First-principles data

| Compound | Symmetry | System | measured | Functional | Remark | Result |
|---|---|---|---|---|---|---|
| Y2AuAg3 | P4mm, No. 99 | - | - | DFT-HSE06 | - | mean density of states in a window of roughly ±0.2 eV centred on E_F 0.267 states/eV per atom |
| Ag3SH2 | Immm, No. 71 | - | - | MGGAC | - | mean density of states in a window of roughly ±0.2 eV centred on E_F 0.111 states/eV per atom |
| Sc2HfO | P63/mmc, No. 194 | - | - | MS2 | - | mean density of states in a window of roughly ±0.2 eV centred on E_F 0.813 states/eV per atom |
| Au2InGa2 | P63/mmc | +2% uniaxial strain along [0001] | - | rev-vdW-DF2 | - | mean density of states in a window of roughly ±0.2 eV centred on E_F 0.342 states/eV per atom; strain energy 3.066 meV/atom; uniaxial normal stress (compression negative) 2.218 GPa |
| Ni3AuIn2 | P6/mmm, No. 191 | - | - | DFT-PBEsol | - | mean density of states in a window of roughly ±0.2 eV centred on E_F 0.759 states/eV per atom |
| V2TaC2 | C2/c, No. 15 | - | - | DFT-r2SCAN | - | mean density of states in a window of roughly ±0.2 eV centred on E_F 0.524 states/eV per atom; G_VRH 131.1 GPa; Hill-averaged Young's modulus 332.1 GPa; Voigt-Reuss-Hill Poisson ratio ν_VRH 0.267; polycrystalline P-wave velocity 6.708 km/s; transverse sound velocity v_t of the polycrystalline aggregate 3.784 km/s |
| Pd6Si | P4/mmm, No. 123 | P = 6 GPa | - | WC | - | mean density of states in a window of roughly ±0.2 eV centred on E_F 0.593 states/eV per atom |
| MnNi3Co | I4mm, No. 107 | - | - | DFT-r2SCAN | - | mean density of states in a window of roughly ±0.2 eV centred on E_F 0.642 states/eV per atom; spin polarisation in the vicinity of the Fermi level -55.74 %; maximum local spin moment 3.732 Bohr magnetons |
| Ba3Ga4Ge2 | C2/m | +0.75% biaxial strain in the (001) plane | - | DFT-PBEsol | - | mean density of states in a window of roughly ±0.2 eV centred on E_F 0.454 states/eV per atom; strain energy 0.953 meV/atom; average in-plane stress (σ_xx + σ_yy)/2 (tensile > 0) 0.740 GPa |
| Hf2TaS2Se4 | P3m1, No. 156 | - | - | DFT (LDA) | - | mean density of states in a window of roughly ±0.2 eV centred on E_F 0.330 states/eV per atom |
| La2Pd2Ag | Cmmm | -3% biaxial strain in the (001) plane, other dimensions held | - | r2SCAN-L | - | mean density of states in a window of roughly ±0.2 eV centred on E_F 0.703 states/eV per atom |
| Gd2B3C2 | Cmmm, No. 65 | -0.75% uniaxial strain parallel to [001] | - | PBEsol+U | - | mean density of states in a window of roughly ±0.2 eV centred on E_F 0.295 states/eV per atom; spin polarisation in the vicinity of the Fermi level -3.08 %; maximum local spin moment 6.913 Bohr magnetons |
| Bi5As4Se | Immm | - | - | DFT-r2SCAN | - | mean density of states in a window of roughly ±0.2 eV centred on E_F 0.390 states/eV per atom |
| Co4PtNi4 | I4/mmm, No. 139 | +1.2% uniaxial strain parallel to [100] | - | DFT-r2SCAN | - | mean density of states in a window of roughly ±0.2 eV centred on E_F 0.858 states/eV per atom; spin polarisation in the vicinity of the Fermi level -67.01 %; maximum local spin moment 1.968 Bohr magnetons; strain energy 1.310 meV/atom; uniaxial normal stress (compression negative) 2.920 GPa |
| Na2AgPd3Al4 | P-4m2, No. 115 | - | - | DFT (LDA) | - | mean density of states in a window of roughly ±0.2 eV centred on E_F 0.374 states/eV per atom |
| Ag2AuIn4 | C2/m, No. 12 | same cell size and shape as Pd2AuIn4 | - | DFT-PBEsol | - | mean density of states in a window of roughly ±0.2 eV centred on E_F 0.348 states/eV per atom |
| Fe2B | I4/mcm, No. 140 | P = 4.5 GPa | Fe2B (tetragonal CuAl2-type, I4/mcm) at ambient pressure: ordered moment = 1.9 μB (for Fe) | DFT (LDA) | - | mean density of states in a window of roughly ±0.2 eV centred on E_F 0.902 states/eV per atom; spin polarisation in the vicinity of the Fermi level -1.63 %; maximum local spin moment 1.500 Bohr magnetons |
| AlZnSbO | P4/nmm, No. 129 | - | - | DFT-r2SCAN | - | mean density of states in a window of roughly ±0.2 eV centred on E_F 0.344 states/eV per atom |
| TaNbN | Cm, No. 8 | (001) biaxial strain, ε_∥ = +1.5%, ε_⊥ = 0 | - | DFT-PBEsol | - | mean density of states in a window of roughly ±0.2 eV centred on E_F 0.376 states/eV per atom; average in-plane stress (σ_xx + σ_yy)/2 (tensile > 0) 9.092 GPa |
| RhPt5Al4 | P4/mmm | - | - | DFT-HSE06 | doubtful | mean density of states in a window of roughly ±0.2 eV centred on E_F 0.484 states/eV per atom |
| Hf3Si | Pmmn, No. 59 | - | - | vdW-DF2 | - | mean density of states in a window of roughly ±0.2 eV centred on E_F 0.654 states/eV per atom |
| LaTa2Sn2 | I4/mmm | on the lattice of LaTa2Ge2 | - | DFT-HSE06 | - | mean density of states in a window of roughly ±0.2 eV centred on E_F 0.239 states/eV per atom |
| ScMnGa | P4/nmm, No. 129 | - | - | DFT-r2SCAN | - | mean density of states in a window of roughly ±0.2 eV centred on E_F 0.614 states/eV per atom; spin polarisation in the vicinity of the Fermi level 1.78 %; maximum local spin moment 3.793 Bohr magnetons |
| YZnAl | Imm2 | - | - | N12 | - | mean density of states in a window of roughly ±0.2 eV centred on E_F 0.654 states/eV per atom |